{"formula": "hexagonal CuCN", "sg": "P6mm, No. 183", "xc": "r2SCAN+D3(BJ)", "remark": "doubtful: it relaxed to a cell whose proportions differ from the given one's by over 8%", "calculated smallest direct gap [eV]": 1.546}
{"formula": "tetragonal Ga₂Se₂Te", "sg": "I4₁md, No. 109", "xc": "PBEsol+SOC", "calculated smallest direct gap [eV]": 1.476}
{"formula": "rhombohedral MgTe", "sg": "R-3m, No. 166", "experimental value": "MgTe (F-43m): band gap 3.67 eV (2 K)", "xc": "DFT-LDA", "calculated smallest direct gap [eV]": 2.013}
{"formula": "monoclinic Na₂HgSiS₃Te", "sg": "Cm, No. 8", "xc": "HSE06 hybrid DFT", "calculated smallest direct gap [eV]": 2.066}
{"formula": "rhombohedral BePb₃STe₃", "sg": "R3m, No. 160", "xc": "DFT (PBEsol)", "calculated smallest direct gap [eV]": 0.878}
{"formula": "CaMg2H6", "sg": "P4/mmm", "case": "+0.8% biaxial strain in the (110) plane", "xc": "DFT (PBEsol)", "calculated smallest direct gap [eV]": 2.154}
{"formula": "GeSi5C6", "sg": "C222", "case": "on the lattice of SnSi5C6", "xc": "DFT (PBEsol)", "calculated smallest direct gap [eV]": 1.404}
{"formula": "tetragonal Ga₂AlP₃", "sg": "I-4m2, No. 119", "xc": "HSE06 hybrid DFT", "calculated smallest direct gap [eV]": 2.542}
{"formula": "orthorhombic Hf₂PbGeO₈", "sg": "Cmm2, No. 35", "case": "on the lattice of Hf2SnGeO8", "xc": "HSE06 hybrid DFT", "calculated smallest direct gap [eV]": 3.318}
{"formula": "Ga2Al2N3As", "sg": "Cmm2", "xc": "r2SCAN0", "calculated smallest direct gap [eV]": 1.142}
{"formula": "triclinic GaSbSSe₃", "sg": "P1, No. 1", "xc": "DSH", "calculated smallest direct gap [eV]": 2.744}
{"formula": "Ba4Hf3ZrO12", "sg": "P4/mmm", "xc": "AM05", "calculated smallest direct gap [eV]": 3.495}
{"formula": "monoclinic Mg₃Nb₂O₈", "sg": "C2/m, No. 12", "case": "-3% uniaxial strain along [001]", "xc": "DFT (PBEsol)", "calculated smallest direct gap [eV]": 4.456}
{"formula": "trigonal SnPtS₃Te", "sg": "P3m1, No. 156", "xc": "r2SCAN meta-GGA", "calculated smallest direct gap [eV]": 1.210}
{"formula": "rhombohedral GaBP₂", "sg": "R3m, No. 160", "case": "+2% biaxial strain in the (0001) plane", "xc": "r2SCAN meta-GGA", "calculated smallest direct gap [eV]": 1.334}
{"formula": "cubic ordered Ga₀.₇₅Al₀.₂₅N", "sg": "P-43m, No. 215", "experimental value": "Ga0.75Al0.25N (alloy, P63mc): band gap 3.95 eV (film, 106 nm, 300 K, spectroscopic ellipsometry)", "xc": "HSE06 hybrid DFT", "calculated smallest direct gap [eV]": 3.631}
{"formula": "monoclinic Sr₂SbSnP", "sg": "P2₁/m, No. 11", "xc": "HSE06 hybrid DFT", "calculated smallest direct gap [eV]": 1.218}
{"formula": "orthorhombic Cu₂ZnGeSe₂Te₂", "sg": "Fmm2, No. 42", "case": "on the lattice of Cu2CdGeSe2Te2", "xc": "HSE06 hybrid DFT", "remark": "doubtful", "calculated smallest direct gap [eV]": 0.298}
{"formula": "Mg2AsCl", "sg": "P4/mmm", "xc": "HSE06 hybrid DFT", "calculated smallest direct gap [eV]": 0.711}
{"formula": "6H-CdI₂", "sg": "P3m1, No. 156", "experimental value": "CdI2 (P63mc): smallest direct gap 3.8 eV (at an unstated temperature, by optical reflectivity, on a single crystal)", "xc": "optB86b-vdW", "calculated smallest direct gap [eV]": 2.390}
{"formula": "trigonal BaZnO₂", "sg": "P3₁21, No. 152", "case": "-3% uniaxial strain along [1-100], other dimensions held", "xc": "DFT-LDA", "calculated smallest direct gap [eV]": 2.390}
{"formula": "monoclinic Ba₂CdB₂O₆", "sg": "C2/m, No. 12", "case": "+3% uniaxial strain along [010], other dimensions held", "xc": "GW (G0W0 from HSE06)", "calculated smallest direct gap [eV]": 5.793}
{"formula": "B1 CdSe", "case": "+2% biaxial strain in the (001) plane, other dimensions held", "experimental value": "unstrained CdSe (P63mc): band gap 1.7 eV (bulk)", "xc": "HSE06 hybrid DFT", "remark": "doubtful", "calculated smallest direct gap [eV]": 1.504}
{"formula": "rhombohedral TiSnPtS₆", "sg": "R3, No. 146", "case": "+1.2% biaxial strain in the (0001) plane", "xc": "r2SCAN+D3(BJ)", "calculated smallest direct gap [eV]": 0.958}
{"formula": "trigonal Ti₃S₄Se₂", "sg": "P3m1, No. 156", "case": "on the lattice of Hf3S4Se2", "xc": "GW (G0W0 from HSE06)", "calculated smallest direct gap [eV]": 1.095}
{"formula": "hexagonal perovskite CsMgCl₃", "experimental value": "band gap 8.5 eV", "xc": "HSE06 hybrid DFT", "calculated smallest direct gap [eV]": 6.595}
{"formula": "4H-ZnS", "case": "+3.6% biaxial strain in the (0001) plane, other dimensions held", "experimental value": "unstrained ZnS (4H, P63mc): band gap 3.85 eV", "xc": "DFT-LDA", "calculated smallest direct gap [eV]": 1.630}
{"formula": "tetragonal ordered In₀.₂Al₀.₈P", "sg": "I-4, No. 82", "xc": "optB88-vdW", "calculated smallest direct gap [eV]": 2.232}
{"formula": "trigonal MoCl₆", "sg": "P-31m, No. 162", "case": "at 1 GPa", "xc": "HSE06+D3", "calculated smallest direct gap [eV]": 1.889}
{"formula": "tetragonal In₂GaP₃", "sg": "I-4m2, No. 119", "case": "at 4 GPa", "xc": "HSE06 hybrid DFT", "calculated smallest direct gap [eV]": 1.920}
{"formula": "cubic Zn₃Te₂Cl₂", "sg": "I2₁3, No. 199", "xc": "HSE06 hybrid DFT", "calculated smallest direct gap [eV]": 2.537, "hole mass (harmonic mean over directions) [m_e]": 1.816}
{"formula": "tetragonal GaAl₂N₃", "sg": "I-4m2, No. 119", "case": "-2% biaxial strain in the (001) plane", "experimental value": "GaAl2N3 (alloy, P63mc): band gap 4.87 eV (film, optical transmittance and reflectance)", "xc": "HSE06@PBE", "calculated smallest direct gap [eV]": 4.681}